Calculated properties

Q: What does HSE06+D3 give for Cd2Al2Se3Te2 (P-3m1, No. 164) (+3% (0001) biaxial strain, out-of-plane dimension fixed)?
A: The calculated VBM–CBM gap is 1.79 eV.

Q: What does rMS-RPBEl give for PbCr2O5 (P21/m) (remark: not the ground state; doubtful: it includes the strain energy of another functional's geometry)?
A: The formation enthalpy is -1.48 eV atom⁻¹.

Q: What does LDA give for Sr2Fe3O5 (Cmmm, No. 65) (fixed Sr2Cu3O5 cell)?
A: The density of states within about 0.2 eV of the Fermi energy is 0.626 states/eV per atom, the spin polarisation of the electronic states near the Fermi level is -61.11 % and the largest atomic spin magnetic moment is 2.883 μB.

Task: estimate the SOGGA11 result for Ag3Zn6Ga2BO12 (I222, No. 23) ((010) biaxial strain, ε = +2.25%).
Answer: cell volume per atom 12.3 A^3/atom

Task: estimate the GGA-PBEsol result for CsBe4As3 (P4/mmm) (-1.5% uniaxial strain along [001]).
Answer: calculated minimum vertical band gap 0.600 eV

Task: estimate the EAM (force field) result for Pt3Ag7 (Amm2, No. 38).
Answer: lowest Γ-point phonon frequency excluding acoustic modes (imaginary reported as negative) 63.53 1/cm

Task: estimate the LDA result for La2Ir3CuAl4 (P-4m2, No. 115) (remark: doubtful: it includes the strain energy of another functional's geometry).
Answer: formation enthalpy -0.71 eV atom⁻¹

Q: What does PBEsol+SOC give for Fe3Co2 (P-3m1, No. 164) ((0001) biaxial strain, ε = -4.5%)?
A: The density of states within about 0.2 eV of the Fermi energy is 0.717 states/eV per atom, the largest atomic spin magnetic moment is 2.686 μB and the maximum absolute local orbital moment is 0.058 μB.

Q: What does PET-OMat-S (machine-learned potential) give for InAlPAs (Pmm2, No. 25) (under uniaxial strain of +3% in the [001] direction, other dimensions fixed)?
A: The strain energy is 6.168 meV atom⁻¹ and the uniaxial tensile stress (negative in compression) is 2.650 GPa.

Task: estimate the mTASK result for PbCd4Te5 (Imm2, No. 44).
Answer: calculated minimum vertical band gap 2.481 eV

Task: estimate the r²SCAN result for Y2MnNi4As3 (P-4m2, No. 115).
Answer: formation enthalpy -0.83 eV atom⁻¹

Task: estimate the r²SCAN result for TiNbAu8Ag2 (P4/mmm, No. 123).
Answer: density of states within about 0.4 eV of the Fermi energy 0.444 states/eV per atom, spin polarisation of the electronic states near the Fermi level 7.30 % and largest atomic spin magnetic moment 0.818 μB

Q: What does vdW-DF-C09 give for BaSn2O3 (C2/c, No. 15)?
A: The orientationally averaged effective hole mass (harmonic average) is 0.691 m0.

Q: What does HSE give for Au5Sn (P2/m, No. 10) (remark: doubtful)?
A: The density of states within about 0.2 eV of the Fermi energy is 0.266 states/eV per atom, the GH is 13.53 GPa, the Young's modulus E in the Hill approximation is 39.14 GPa, the Voigt-Reuss-Hill Poisson ratio ν_VRH is 0.446, the longitudinal sound speed in the polycrystalline material is 2.895 km s⁻¹ and the isotropic aggregate VS is 0.904 km s⁻¹.
When Au5Sn (ζ', R3) is measured, the Young's modulus is 62 GPa (bulk specimen, resonance). When Au5Sn (R32) is measured, the Poisson's ratio is 0.4 (resonance).

Task: estimate the PET-MAD-S 1.6+D3(BJ) (machine-learned potential) result for C10H14MgN4O8 (P-1, No. 2) (at 2 gigapascals).
Answer: cell volume per atom 8.3 A^3/atom
As measured, C10H14MgN4O8 (P-1) at ambient pressure has a volume of 9.69 Å³/atom (293 K, diffraction).

Task: estimate the GGA-PBEsol result for In4Ga2N3As3 (P-4m2, No. 115).
Answer: lowest Γ-point phonon frequency excluding acoustic modes (imaginary reported as negative) 28.08 1/cm

Q: What does EAM (force field) give for PtCu3Al6 (P3m1, No. 156)?
A: The cell volume per atom is 16.0 A^3/atom.

Task: estimate the SOGGA11 result for Ir4Pt5 (I4/mmm).
Answer: density of states within about 0.2 eV of the Fermi energy 1.403 states/eV per atom

Q: What does HSE06+D3 give for C2H6Hg2O6Te2 (C2/c) (at 6 GPa)?
A: The calculated minimum vertical band gap is 2.890 eV and the orientationally averaged effective hole mass (harmonic average) is 1.289 m0.

Task: estimate the LDA result for B4NP2As (Pm, No. 6).
Answer: calculated minimum vertical band gap 0.242 eV

Task: estimate the r²SCAN result for La2S2HF (Pmma).
Answer: ΔE vs. P-6m2 order 3.976 meV atom⁻¹

Q: What does MACE-MPA-0 (machine-learned potential) give for Rh2GaAs (Pmc21, No. 26)?
A: The lowest Γ-point phonon frequency excluding acoustic modes (imaginary reported as negative) is 73.90 1/cm.

Task: estimate the SevenNet-l3i5 (machine-learned potential) result for HfCoNiSi2 (Cccm, No. 66).
Answer: formation enthalpy -0.78 eV atom⁻¹

Q: What does rev-vdW-DF2 give for Mn2Fe5Pd3 (P2/m, No. 10) (remark: doubtful)?
A: The calculated VBM–CBM gap is 0.00 eV.

Q: What does r²SCAN give for Cu7Sn3 (C2/m, No. 12)?
A: The lattice constant a is 14.32 Å, the b-axis length is 3.904 Å, the c is 5.445 Å, the density ρ is 8.944 g/cm³, the mean nearest-neighbor separation is 2.657 Å and the ∠(a, c) of the conventional cell is 102.4 deg.

Task: estimate the GGA-PBEsol result for WV2O6 (P42/mnm, No. 136) (under uniaxial strain of +1.5% in the [100] direction, other dimensions fixed).
Answer: density of states within about 0.4 eV of the Fermi energy 0.564 states/eV per atom, spin polarisation of the electronic states near the Fermi level 47.11 %, largest atomic spin magnetic moment 1.291 μB, strain energy 2.266 meV atom⁻¹ and uniaxial tensile stress (negative in compression) 4.739 GPa
Measurements on unstrained WV2O6 (P42/mnm) find an ordered moment of 0.9 μB (for V, neutron powder diffraction).

Q: What does r2SCAN+D3(BJ) give for HfZr3S3Se5 (Cm, No. 8) (+1.5% shear deformation between [010] and [100])?
A: The calculated minimum vertical band gap is 0.815 eV.

Q: What does mBEEF give for Ca2MgHgAs4 (I-4m2, No. 119) (remark: doubtful: it includes the strain energy of another functional's geometry)?
A: The formation enthalpy is -0.71 eV atom⁻¹.

Task: estimate the GGA-PBEsol result for NaCl-type ZnS ((001) biaxial strain, ε = -1.6%).
Answer: density of states within about 0.2 eV of the Fermi energy 0.209 states/eV per atom, average vF 3.791 10⁵ m/s, strain energy 4.751 meV atom⁻¹ and mean in-plane stress σ∥ (positive = tensile) -2.903 GPa

Task: estimate the GGA-PBEsol result for V4Mn (I4/m, No. 87).
Answer: incompressibility 220 GPa

Q: What does r²SCAN give for inverse perovskite Sc3InN (at 4.5 gigapascals)?
A: The lattice constant a is 4.409 Å, the density ρ is 5.110 g/cm³, the mean nearest-neighbor separation is 2.387 Å, the minimum first-shell coordination distance d_min of Sc is 2.204 Å, the largest Sc–ligand distance in the first coordination shell is 2.204 Å and the ΔV/V is -3.629 %.
Experimentally, Sc3InN (Pm-3m) at ambient pressure has a = 4.45 Å (powder).

Q: What does MACE-MPA-0 (machine-learned potential) give for Ba2AcLaO4I2 (Pm) (Amm2 order with 71% unlike pairs)?
A: The cell volume per atom is 27.8 A^3/atom.